{"formula": "W2O3(PO4)2", "sg": "P2_1/m", "xc": "r2SCAN", "V/N [Å³ per atom]": 12.9}
{"formula": "Ta16AgC8As7", "sg": "P-6m2", "xc": "r2SCAN", "V/N [Å³ per atom]": 14.2}
{"formula": "Ge3As2P", "sg": "C2/m", "xc": "r2SCAN", "V/N [Å³ per atom]": 24.3}
{"formula": "ScNi2Ge", "sg": "Fm-3m", "xc": "r2SCAN", "V/N [Å³ per atom]": 13.3}
{"formula": "Zr4CoBi2", "sg": "I4/mcm", "xc": "r²SCAN+rVV10", "V/N [Å³ per atom]": 22.8}
{"formula": "CuAlOS", "sg": "P2_1/c", "xc": "r2SCAN", "V/N [Å³ per atom]": 15.4}
{"formula": "TaTe4", "sg": "P4/mcc", "xc": "r2SCAN", "V/N [Å³ per atom]": 30.3, "experiment": "TaTe4 (P4cc): volume 28.89 Å³/atom (diffraction)"}
{"formula": "zinc blende aluminium arsenide", "sg": "F-43m", "xc": "r2SCAN", "V/N [Å³ per atom]": 22.9, "experiment": "volume 22.67 Å³/atom (diffraction)"}
{"formula": "MgZnS2", "sg": "P-4m2", "xc": "r2SCAN", "V/N [Å³ per atom]": 21.1}
{"formula": "YPd6Cd5", "sg": "P2/m", "xc": "r2SCAN", "V/N [Å³ per atom]": 17.6}
{"formula": "BiGa(BO3)2", "sg": "C2", "xc": "HSE06", "V/N [Å³ per atom]": 14.6}
{"formula": "Y3Mg3N", "sg": "Fd-3m", "xc": "r2SCAN", "V/N [Å³ per atom]": 22.5}
{"formula": "K2SrNb2O7", "sg": "I4/mmm", "xc": "r²SCAN+rVV10", "V/N [Å³ per atom]": 14.2}
{"formula": "ScNiZn", "sg": "Pnma", "xc": "r²SCAN+rVV10", "V/N [Å³ per atom]": 15.1}
{"formula": "ScCoSn", "sg": "Pnma", "xc": "r2SCAN", "V/N [Å³ per atom]": 18.6}
{"formula": "BaSi6N8", "sg": "Imm2", "xc": "r2SCAN", "V/N [Å³ per atom]": 12.0}
{"formula": "Y2Ir3Si5", "sg": "Ibam", "xc": "r2SCAN", "V/N [Å³ per atom]": 16.5}
{"formula": "rutile manganese difluoride", "xc": "r2SCAN", "V/N [Å³ per atom]": 13.0, "experiment": "volume 13.11 Å³/atom (diffraction)"}
{"formula": "Bi16Sc15MoO48", "sg": "R3", "xc": "r2SCAN", "V/N [Å³ per atom]": 13.8}
{"formula": "zinc blende beryllium sulphide", "xc": "HSE06", "V/N [Å³ per atom]": 14.3}
{"formula": "CaMoO4", "sg": "I41/amd", "xc": "r²SCAN+rVV10", "V/N [Å³ per atom]": 14.7, "experiment": "CaMoO4 (I41/a): volume 12.99 Å³/atom (298 K, diffraction)"}
{"formula": "PdAlSn", "sg": "F-43m", "xc": "r2SCAN", "V/N [Å³ per atom]": 19.5}
{"formula": "AgAlSiSe4", "sg": "I-4", "xc": "r²SCAN+rVV10", "V/N [Å³ per atom]": 24.9}
{"formula": "Sc3Bi2S", "sg": "Immm", "xc": "PBEsol", "V/N [Å³ per atom]": 23.0}
{"formula": "DyCoSn", "sg": "Pnma", "xc": "r²SCAN+rVV10", "V/N [Å³ per atom]": 20.5, "experiment": "volume 20.26 Å³/atom (diffraction)"}
{"formula": "beta-moly disilicide", "sg": "P6_222", "xc": "HSE06", "V/N [Å³ per atom]": 13.2, "experiment": "MoSi2 (I4/mmm): volume 13.42 Å³/atom (diffraction)"}
{"formula": "YPt2In", "sg": "P6_3/mmc", "xc": "r2SCAN", "V/N [Å³ per atom]": 20.2}
{"formula": "MnPt4Cu3", "sg": "I4/mmm", "xc": "r2SCAN", "V/N [Å³ per atom]": 13.8}
{"formula": "chromium monosilicide", "sg": "P2_13", "xc": "r2SCAN", "V/N [Å³ per atom]": 12.3, "experiment": "volume 12.33 Å³/atom (diffraction)"}
{"formula": "AgAsS", "sg": "Pnma", "xc": "HSE06", "V/N [Å³ per atom]": 23.7}
{"formula": "Fe3Ni3Pt2", "sg": "Fmmm", "xc": "r2SCAN", "V/N [Å³ per atom]": 12.4}
{"formula": "Mg2Ga2O5", "sg": "Pbcm", "xc": "r2SCAN", "V/N [Å³ per atom]": 10.3}